According to r²SCAN+D3(BJ), ordered AlAs0.2Sb0.8 [R3m, rhombohedral] has a calculated lowest direct bandgap of 0.870 eV.
According to B1WC, Ba3O2Se [P-3m1, trigonal] (fixed Ba3O2S cell) has a calculated lowest direct bandgap of 2.689 eV.
According to TASK, NaNO3 [R32, rhombohedral] has a calculated lowest direct bandgap of 4.516 eV.
At the HSE06@PBE level, NaAsF6 [R-3, rhombohedral] shows a calculated lowest direct bandgap of 7.607 eV.
At the HSE06 level, TlInCd2F4Cl2 [I4mm] (at 2 GPa) shows a calculated lowest direct bandgap of 3.321 eV.
According to HSE06, ordered MgSn0.5Si0.5N2 [I-42m, tetragonal] (-3% strain applied along the [100] axis) has a calculated lowest direct bandgap of 3.217 eV.
According to PBE0+SOC, Cs2CaH2F2 [I4/mmm, tetragonal] (under 2 GPa pressure) has a calculated lowest direct bandgap of 5.300 eV.
At the HSE06 level, ordered Rb0.5K0.5SbS2 [C2, monoclinic] (under biaxial strain of +1.6% in the (001) plane, other dimensions fixed) shows a calculated lowest direct bandgap of 2.554 eV, an energy relative to the unstrained structure of 1.466 meV atom⁻¹ and a mean in-plane stress σ∥ (positive = tensile) of 0.439 GPa.
At the r²SCANh level, Rb2ThAu2Se4 [C2/m, monoclinic] shows a calculated lowest direct bandgap of 1.758 eV.
At the HSE06 level, HfSeH2 [R3m] shows a calculated lowest direct bandgap of 1.317 eV.
At the HSE06 level, CdTe (-0.8% strain applied along the [110] axis) shows a calculated lowest direct bandgap of 1.481 eV, an energy relative to the unstrained structure of 0.297 meV atom⁻¹ and a uniaxial stress σ (positive in tension) of -0.335 GPa. When unstrained CdTe (F-43m) is measured, the band gap is 1.44 eV.
At the M11 level, ordered Ga0.25Al0.75As0.75Sb0.25 [Pmm2, orthorhombic] shows a calculated lowest direct bandgap of 5.754 eV.
At the DD-RSH-CAM level, wurtzite CdSe [P63mc] (-1.5% biaxial strain in the (11-20) plane) shows a calculated lowest direct bandgap of 1.728 eV. Experimentally, unstrained CdSe (hexagonal, P63mc) has a band gap of 1.74 eV.
According to HLE17, InAl2N3 [Imm2, orthorhombic] has a calculated lowest direct bandgap of 2.200 eV.
At the GW (G0W0@r²SCAN) level, CaGa2Sb2O7 [R32, rhombohedral] shows a calculated lowest direct bandgap of 5.257 eV.
According to N12-SX, ordered In0.8Ga0.2P [I-4, tetragonal] (-1.5% strain applied along the [100] axis) has a calculated lowest direct bandgap of 1.762 eV. In the lab, unstrained In0.8Ga0.2P (alloy, F-43m) shows a band gap of 1.54 eV (single crystal, 300 K, direct, absorption).